Calculations on TaNi4Al5 in P4/mmm with SevenNet-l3i5 (machine-learned potential) yield a cell volume per atom of 12.9 Å³ per atom. Calculations on Zr₈Zn₃CdO₂ in P1 with r²SCAN yield a cell volume per atom of 18.0 Å³ per atom. With r²SCAN, we obtain for CaNi4Si2 in P42/mnm a cell volume per atom of 13.2 Å³ per atom. Calculations on InGa₄AlAs₆ in P3 with r²SCAN yield a cell volume per atom of 23.7 Å³ per atom. With r²SCAN, we obtain for Ta₃Nb₃W in Cm a cell volume per atom of 17.7 Å³ per atom. Calculations on CoIrSb₂P₂ in Pc with PET-OMat-S+D3(BJ) (machine-learned potential) yield a cell volume per atom of 17.2 Å³ per atom. With GGA-PBEsol, we obtain for MgSiO₃ post-perovskite a cell volume per atom of 8.2 Å³ per atom. In experiments on MgSiO3 (Pbca), the volume is 10.39 Å³/atom (diffraction). With PET-OMAD-S+D3(BJ) (machine-learned potential), we obtain for CdHg4SeTe4 in Imm2 a cell volume per atom of 32.1 Å³ per atom. Calculations on CdCl₂ in Fdd2 with HSE (remark: doubtful: it relaxed to a cell whose proportions differ from the given one's by over 8%) yield a cell volume per atom of 36.1 Å³ per atom. Measurements on CdCl2 (R-3m) find a volume of 24.94 Å³/atom (diffraction). Calculations on antifluorite K₂O in Fm-3m with AFQMC yield a cell volume per atom of 21.6 Å³ per atom. When K2O (Fm-3m) is measured, the volume is 22.22 Å³/atom (diffraction). Calculations on ilmenite-type ZnSnO₃ in R-3 with rigid-ion Morse (force field) yield a cell volume per atom of 11.2 Å³ per atom. Calculations on LaAu2ZnAl in F222 with r2SCAN+SOC yield a cell volume per atom of 20.8 Å³ per atom. With HSEsol, we obtain for Ti₈SnGeN₄O₂ in Imm2 a cell volume per atom of 11.2 Å³ per atom. Calculations on Mg₂Ga in P-62m with r²SCAN yield a cell volume per atom of 19.7 Å³ per atom. When Mg2Ga (P-62c) is measured, the volume is 20.15 Å³/atom (diffraction). With GGA-PBEsol, we obtain for ordered CdSe₀.₅Te₀.₅ in Pmc2₁ a cell volume per atom of 31.0 Å³ per atom. Calculations on Ti₅Pt₃ in Cmmm with r²SCAN yield a cell volume per atom of 15.8 Å³ per atom. Calculations on Au₂Cl₃F in C2 with optB88-vdW yield a cell volume per atom of 23.0 Å³ per atom. Calculations on TaW6 in I4/mmm with r2SCAN+SOC yield a cell volume per atom of 16.2 Å³ per atom. With r²SCAN, we obtain for Pd7GaAs2 in I4/mmm a cell volume per atom of 15.9 Å³ per atom. With r²SCAN, we obtain for Cs₄Ba₂Cl₄IBr₃ in Amm2 a cell volume per atom of 47.2 Å³ per atom. With PET-OMAD-S (machine-learned potential), we obtain for PdAl3 in Pnma a cell volume per atom of 16.1 Å³ per atom. Calculations on Na₂CdSiSe₃S in Cm with AM05 yield a cell volume per atom of 23.2 Å³ per atom. Calculations on NbCu2Al in P4/mmm with r²SCAN yield a cell volume per atom of 13.8 Å³ per atom. With r²SCAN, we obtain for TlTaF6 in Fm-3m a cell volume per atom of 26.2 Å³ per atom.